AlBP2 in #156 was studied in DFT (PBE), where its density equals 2.568 g/cm^3, its mean distance to the closest neighbouring atom equals 2.093 Å, its a equals 3.519 Å, its lattice parameter c equals 6.015 Å and its mean radius of the first coordination shell around the phosphorus site equals 2.150 Å. intermetallic MnRhNiPb in #216 was studied in r2SCAN meta-GGA, where its volume equals 16 Å^3/atom. Within DFT (PBEsol), the barium manganese nickel oxide Ba2MnNiO6 in #123 (+0.5% axial strain in the [110] direction) is found to have a N(E) within ~0.2 eV of EF of 0.989 states/eV per atom, a DOS spin polarization near EF of 3.64 % and a largest local magnetic moment (spin contribution) of 2.345 μB. the rubidium bismuth oxide RbBiO2 in #15 was studied in r2SCAN meta-GGA, where its calculated band-gap energy equals 2.4 eV. Ag in #229 was studied in DFT (PBE), where its density equals 9.990 g/cm^3, its mean distance to the closest neighbouring atom equals 2.856 Å, its a equals 3.298 Å and its average Ag-site bond length (8 nearest neighbors) equals 2.856 Å. Measurements on Ag (Fm-3m) find a density of 10524 kg/m³ (298 K, 99.9% Ag). Within HSE06 hybrid DFT, SrO2 in I4/mmm (at 4 GPa) is found to have a calculated band-gap energy of 4.7 eV. TaTiGeSi3 in #5 was studied in PET-MAD-S 1.6 (machine-learned potential) (remark: without LO-TO splitting), where its highest phonon wavenumber at q = 0 (without LO–TO splitting) equals 391 cm-1. In4P3As in #38 (uniaxially strained by +2% along [001], zero transverse strain) was studied in MACE-MPA-0 (machine-learned potential), where its energy relative to the unstrained structure equals 2.897 meV atom⁻¹ and its applied uniaxial stress (σ > 0 for tension) equals 1.683 GPa. HfCrN2 in P-6 was studied in SevenNet-l3i5 (machine-learned potential) (remark: without LO-TO splitting), where its highest phonon wavenumber at q = 0 (without LO–TO splitting) equals 605 cm-1. Cu3Au-type PdAu3 was studied in DFT (PBE) (remark: without LO-TO splitting), where its highest phonon wavenumber at q = 0 (without LO–TO splitting) equals 157 cm-1. intermetallic Ni2CuAl2 in #156 was studied in MACE-MPA-0 (machine-learned potential), where its volume equals 14 Å^3/atom. the lanthanum aluminum oxide LaAl3O6 in #146 was studied in DFT (PBE), where its compression modulus equals 180 GPa. A two-dimensional (2D) nanosheet of Ge2SeTe (biaxial strain ε∥ = +0.5%) was studied in rev-vdW-DF2, where its EA equals 3.9 eV. In2Ga3P3As2 in Cm (-2.25% biaxial strain in the (100) plane) was studied in HSE06@PBE, where its calculated band-gap energy equals 1.3 eV. Within DFT (PBEsol), SnGeO4 in #31 (+4.5% axial strain in the [100] direction) is found to have a calculated lowest direct bandgap of 0.695 eV. thortveitite-type Ca2As2O7 was studied in HSE06@PBE, where its calculated lowest direct bandgap equals 5.418 eV. Hg2Ag4Cl5Br in #156 was studied in DFT (PBE), where its volume equals 32 Å^3/atom. the hafnium titanium nitride Hf4TiN5 in #12 (under +1.5% shear between [010] and [001]) was studied in DFT (PBEsol), where its mean distance to the closest neighbouring atom equals 2.192 Å, its shortest Hf–neighbor distance in the first coordination shell equals 2.184 Å and its distance from Hf to its farthest first-shell neighbor equals 2.276 Å. Within DFT (PBE), rhombohedral BaTiO3 (+2% axial strain in the [0001] direction) is found to have an energy relative to the unstrained structure of 2.787 meV atom⁻¹ and an applied uniaxial stress (σ > 0 for tension) of 3.482 GPa. Within rev-vdW-DF2, Ga2Se2Te in #160 (same cell size and shape as Sb2Se2Te) is found to have a mean distance to the closest neighbouring atom of 2.753 Å and an average Ga-site bond length (6 nearest neighbors) of 2.835 Å. Within PET-OMat-S (machine-learned potential), Co7Cu3 in P3m1 is found to have a ΔHf of 0.1 eV atom⁻¹. Within B3PW91, the gallium nitride GaN in #187 is found to have a calculated band-gap energy of 2.8 eV. In experiments on GaN (wurtzite, P63mc), the band gap is 3.4 eV (at Γ). Within HSE06 hybrid DFT, the barium strontium fluoride BaSrF4 in #123 (biaxial ε∥ = +2%, (100) plane) is found to have a calculated lowest direct bandgap of 8.460 eV. Within AM05, the gallium aluminum antimonide Ga2AlSb3 in #8 is found to have a volume of 29 Å^3/atom. SrCaO2 in P4/mmm was studied in rigid-ion Morse (force field), where its total energy with respect to the P-6m2 structure equals -74.48 meV atom⁻¹. Within DFT (PBE), Pb2ZrSnO6 in P4/mmm is found to have a volume of 14 Å^3/atom. Within r2SCAN meta-GGA, 4H-SiC is found to have a calculated band-gap energy of 2.6 eV. Experiment gives it a band gap of 3.2 eV (4H, 300 K). Ge2SSe in #11 (+0.75% axial strain in the [010] direction) was studied in rev-vdW-DF2, where its average electron effective mass equals 0.26 m0. PtSi in F-43m was studied in SevenNet-0 (machine-learned potential), where its volume equals 20 Å^3/atom. In the lab, PtSi (Pnma) shows a volume of 14.79 Å³/atom (diffraction). the tantalum tungsten titanium carbide Ta2W2TiC5 in #139 was studied in r2SCAN meta-GGA, where its N(E) within ~0.2 eV of EF equals 0.364 states/eV per atom. Within DFT (PBEsol), cubic KNbO3 (remark: without LO-TO splitting) is found to have a highest phonon wavenumber at q = 0 (without LO–TO splitting) of 487 cm-1. Experiment gives KNbO3 (Pm-3m) a highest zone-centre phonon of 826 cm⁻¹ (cubic, 710 K, LO3 mode, IR reflectance). the magnesium cadmium zinc selenide Mg2CdZn2Se5 in #44 was studied in r2SCAN meta-GGA, where its calculated lowest direct bandgap equals 1.997 eV.